formula  space group  case  method  remark  result  experiment
Ga8N7P  Cm  neutral N-site vacancy (VN) (site 5 of 5), 32-atom cell, from the pure elements  MACE-MPA-0 (machine-learned potential)  -  defect formation energy 2.83 eV  -
Sr-Ir-Zn compound SrIr4Zn8  C2/m  neutral Ir-on-Zn antisite (IrZn) (next to 4 Ir and 6 Zn), 26-atom cell  hybrid DFT (HSE06)  -  density of states within about 0.4 eV of the Fermi level 0.318 states/eV per atom  -
In5PAs2Sb2 (100) surface  Imm2  4.4 Å film  DFT (LDA)  -  electron affinity 3.83 eV  -
Ba-Au-Cu compound Ba3Au4Cu2  C2/m  (010) surface, 6.9 Å film  optB88-vdW  -  work function 2.46 eV  -
silver copper titanium sulfide (Ag2CuTiS4)  I-42m  neutral Ag-site vacancy (VAg), 40-atom cell  hybrid DFT (HSE06)  doubtful: the average over energy may be far from the value at the Fermi level itself, and can even change the other way  density of states within about 0.4 eV of the Fermi level 0.470 states/eV per atom  -
Sc-Zr-Pd compound ScZr3Pd12  P4/mmm  neutral Zr-site vacancy (VZr) (site 2 of 2), 32-atom cell, from the pure elements  SevenNet-0 (machine-learned potential)  -  defect formation energy 3.54 eV  -
Hf3B2Bi  P63/mmc  neutral B-site vacancy (VB), 36-atom cell  r2SCAN+SOC  -  density of states within about 0.4 eV of the Fermi level 0.338 states/eV per atom  -
Ba-La-Mg compound BaLa4Mg  P4/mmm  -  DFT (PBEsol)  -  density of states within about 0.4 eV of the Fermi level 1.326 states/eV per atom  -
Bi2Se2Te  R3m  -  HSE06+D3  -  calculated smallest direct gap 0.826 eV; hole mass (harmonic mean over directions) 0.320 m_e  Bi2Se2Te (alloy, R-3m): band gap 0.25 eV (ARPES at 10-80 K)
magnesium hafnium titanium nitride (Mg3HfTi2N6)  C2/m  -  SevenNet-l3i5 (machine-learned potential)  -  volume 10.4 Å³/atom  -
In8P6AsSb  Pm  neutral P vacancy (site 4 of 6), 32-atom cell  DFT (r2SCAN)  -  mean outward shift of the defect site's first shell of neighbours -0.103 Å; largest shift of a host atom 0.333 Å  -
Rb3NaRu2O8  P-3m1  F substituting for O (2-fold site), 1 in 24  hybrid DFT (HSE06)  doubtful  calculated widest gap near the Fermi level 2.204 eV; calculated gap between filled and empty levels 2.204 eV  -
TaSi7C8  R3m  N at the C position (NC) (site 7 of 8), 12.5% N  DFT (r2SCAN)  -  lattice constant a 3.082 Å; lattice constant c 64.68 Å; change in volume per atom 2.428 %  -
Ag2HgGeSSe3  Cm  -  DFT (PBEsol)  doubtful: the gap is so narrow that the bands may be crossed or inverted  calculated band gap 0.03 eV  -
CdHg4Te5  Imm2  (100) surface, 9.2 Å film  hybrid DFT (HSE06)  doubtful: the cells may differ in a second way, such as a distortion that only some of them made, so their differences needn't come from the stated change  ionization energy 5.44 eV  -
platinum bismuth telluride (Pt3Bi4Te2)  P31m  (10-10) surface, 18.3 Å film  HISS  -  work function 4.83 eV  -